DFT results

HSE06 predicts that sodium hexabromorhenate (P21/c, no. 14) has a calculated minimum direct energy gap of 2.76 eV and a calculated band gap with SOC of 2.54 eV. r2SCANh gives chalcopyrite CuBSe2 (I-42d, no. 122) a calculated minimum direct energy gap of 2.30 eV, a calculated band gap with SOC of 2.27 eV, a density ρ of 5.72 g cm⁻³ and an E_hull (compound itself excluded from the hull) of 3 meV atom⁻¹. r2SCAN gives La2IrO6 (P21/c, no. 14) a calculated minimum direct energy gap of 0.85 eV. HSE06 gives NaLa2RuO6 (P21/c) a calculated minimum direct energy gap of 2.82 eV. Experimentally, CaGeO3 (P-1) has a density of 3.75 g/cm³ (wollastonite type). r2SCANh gives calcium metagermanate wollastonite (P-1, no. 2) a calculated minimum direct energy gap of 5.36 eV, a density ρ of 3.71 g cm⁻³ and an E_hull (compound itself excluded from the hull) of 10 meV atom⁻¹. HSE06 predicts that ordered GaSb0.5P0.5 (I-42d, no. 122) has a calculated minimum direct energy gap of 1.71 eV. HSE06 gives Mg2CdSeS2 (Cmc21) a calculated minimum direct energy gap of 3.39 eV and a calculated band gap with SOC of 3.32 eV. HSE06 predicts that Mg2Cd2Te3Se (Cm) has a calculated minimum direct energy gap of 2.13 eV. Experiment gives BaTiO3 (P4mm) a smallest direct gap of 3.05 eV (298 K, optical absorption). Experiment gives BaTiO3 (tetragonal perovskite) a band gap of 3.2 eV (approximate value). HSE06 predicts that rhombohedral BTO has a calculated minimum direct energy gap of 4.33 eV and a calculated band gap with SOC of 3.95 eV. HSE06 gives BaGeSi3O9 (P-6c2, no. 188) a calculated minimum direct energy gap of 6.21 eV and a calculated band gap with SOC of 5.99 eV. HSE06 predicts that SiP2O7 (P63/m) has a calculated minimum direct energy gap of 8.27 eV. Measurements on BaBi2O6 (P-31m) find an optical gap of 1.93 eV (diffuse reflectance). HSE06 predicts that BaBi2O6 (P-31m) has a calculated minimum direct energy gap of 2.99 eV, a density ρ of 6.94 g cm⁻³ and an E_hull (compound itself excluded from the hull) of -11 meV atom⁻¹. HSE06 gives Sr3Ga4O9 (Cmm2, no. 35) a calculated minimum direct energy gap of 4.23 eV, a density ρ of 4.87 g cm⁻³ and an E_hull (compound itself excluded from the hull) of 11 meV atom⁻¹. When Li3TaO4 (alloy, Fm-3m) is measured, the smallest direct gap is 4.95 eV (diffuse reflectance) and the band gap is 4.65 eV. HSE06 predicts that lithium orthotantalate (P2/c, no. 13) has a calculated minimum direct energy gap of 6.32 eV and a calculated band gap with SOC of 6.20 eV. HSE06 predicts that Cu2Al2Se3S (C2, no. 5) has a calculated minimum direct energy gap of 2.46 eV, a calculated band gap with SOC of 2.44 eV, a density ρ of 4.43 g cm⁻³ and an E_hull (compound itself excluded from the hull) of 5 meV atom⁻¹. In the lab, Cu2ZnSiS4 (Pmn21) shows a smallest direct gap of 3.32 eV (wurtz-stannite, 300 K) and a density of 3.968 g/cm³ (wurtz-stannite, 300 K, X-ray). r2SCANh predicts that orthorhombic copper zinc silicon sulfide has a calculated minimum direct energy gap of 2.53 eV, a density ρ of 4.03 g cm⁻³ and an E_hull (compound itself excluded from the hull) of -22 meV atom⁻¹. When SnS2 (P-3m1) is measured, the smallest direct gap is 2.88 eV (optical measurement) and the density is 4.5 g/cm³ (berndtite, synthetic). HSE06+D3 gives 2H-tin disulfide a calculated minimum direct energy gap of 2.84 eV, a density ρ of 4.65 g cm⁻³ and an E_hull (compound itself excluded from the hull) of -81 meV atom⁻¹. In the lab, CuInS1.5Se0.5 (alloy, I-42d) shows a band gap of 1.3 eV (film, spray pyrolysis). HSE06 gives Cu2In2SeS3 (C2, no. 5) a calculated minimum direct energy gap of 1.18 eV, a calculated band gap with SOC of 1.17 eV, a density ρ of 4.94 g cm⁻³ and an E_hull (compound itself excluded from the hull) of 4 meV atom⁻¹. HSE06+D3 predicts that bromine trifluoride (Cmc21, no. 36) has a calculated minimum direct energy gap of 4.63 eV, a calculated band gap with SOC of 4.27 eV, a density ρ of 3.38 g cm⁻³ and an E_hull (compound itself excluded from the hull) of -35 meV atom⁻¹. HSE06 predicts that SrNb2O4 (Pbcm) has a calculated minimum direct energy gap of 2.22 eV. Measurements on BiCu3S3 (P212121) find a smallest direct gap of 1.18 eV (film, 80 K, optical absorption onset). r2SCAN+rVV10 gives wittichenite (BiCu3S3) a calculated minimum direct energy gap of 1.12 eV. HSE06 gives palladium sulfate (C2/c, no. 15) a calculated minimum direct energy gap of 3.15 eV. HSE06 predicts that BeZnSi2As4 (I-42m) has a calculated minimum direct energy gap of 1.32 eV, a calculated band gap with SOC of 1.05 eV, a density ρ of 4.44 g cm⁻³ and an E_hull (compound itself excluded from the hull) of 31 meV atom⁻¹. HSE06 predicts that sodium orthogermanate (P-1, no. 2) has a calculated minimum direct energy gap of 4.75 eV and a calculated band gap with SOC of 4.66 eV. r2SCAN gives AgAsO2 (Pbca, no. 61) a calculated minimum direct energy gap of 2.23 eV. HSE06 predicts that CdAl4Sb4S (Cm) has a calculated minimum direct energy gap of 1.84 eV, a calculated band gap with SOC of 1.70 eV, a density ρ of 4.32 g cm⁻³ and an E_hull (compound itself excluded from the hull) of 12 meV atom⁻¹. HSE06 predicts that CaBi2O4 (C2/m, no. 12) has a calculated minimum direct energy gap of 3.18 eV. r2SCAN+U predicts that Li4Ni3Ti3Sb2O16 (P1, no. 1) has a calculated minimum direct energy gap of 1.70 eV. In the lab, SrCeO3 (Pnma) shows a density of 5.81 g/cm³ (orthorhombic perovskite, 298 K, theoretical density from lattice parameters, X-ray diffraction). HSEsol gives SrCeO3 (Pnma) a calculated minimum direct energy gap of 4.33 eV, a density ρ of 5.96 g cm⁻³ and an E_hull (compound itself excluded from the hull) of 30 meV atom⁻¹. HSE06+D3 predicts that Sm(OH)2Cl (Pnma, no. 62) (remark: 4f levels left out) has a calculated minimum direct energy gap of 6.22 eV. HSE06 predicts that InSb3Se6 (P21/m, no. 11) has a calculated minimum direct energy gap of 0.64 eV and a calculated band gap with SOC of 0.60 eV. HSE06 gives ordered Cd0.5Zn0.5S (P-4m2, no. 115) a calculated minimum direct energy gap of 2.54 eV.